First-principles data

rhombohedral Ag6SiMoO8 (R3) by mBJ -> computed bandgap 1.86 eV
Ti2CuAl (Pmmm), +1.5% shear strain between [001] and [100] by PBE -> computed bandgap 0.00 eV
GeBiSbTe4, isolated sheet, ε_biax = +1% in plane by PBE0@PBE -> computed bandgap 1.25 eV
rhombohedral PbB2VO6 (R-3) by PBEsol -> computed bandgap 0.00 eV
trigonal TaNbCN (P3m1), (0001) biaxial strain, ε = +0.5% by PBEsol -> computed bandgap 0.00 eV
orthorhombic disilicon dinitride oxide (Cmc21), under uniaxial strain of +2% in the [100] direction by BLYP+D3 -> computed bandgap 4.89 eV
hexagonal AlBNSb (P-6m2) by HSEsol -> computed bandgap 0.00 eV
Al6PAs2Sb3 (Pm) by HSE06 -> computed bandgap 1.22 eV
Pb3Ti2SnO9 (P4mm), +0.75% biaxial strain in the (001) plane by HSE06 -> computed bandgap 2.90 eV
tetragonal scandium thiophosphate (I-4) by GW (G0W0@PBE) -> computed bandgap 2.54 eV
alpha-silicon nitride, (0001) biaxial strain, ε = -1.2% by HSE06@PBE -> computed bandgap 6.37 eV; vs experiment: unstrained Si3N4 (P31c): optical gap 5.6 eV (powder, diffuse reflectance edge)
rhombohedral ordered AlP0.5Sb0.5 (R3m) by GW (G0W0@PBE) -> computed bandgap 1.14 eV
tetragonal calcium titanate (P4mm), same cell size and shape as PbTiO3 by GW (G0W0@LDA) -> computed bandgap 4.29 eV; vs experiment: unstrained CaTiO3 (Pnma): band gap 3.4 eV (ceramic, approximate)
Ba2CdGe2O7 (P-421m), on the lattice of Ba2ZnGe2O7 by PBE0@PBE -> computed bandgap 5.60 eV
orthorhombic WNb2 (Fmmm) by PBE -> computed bandgap 0.00 eV
GaAl2P2As (Cm), +1% biaxial strain in the (001) plane by HSE06@PBE -> computed bandgap 2.19 eV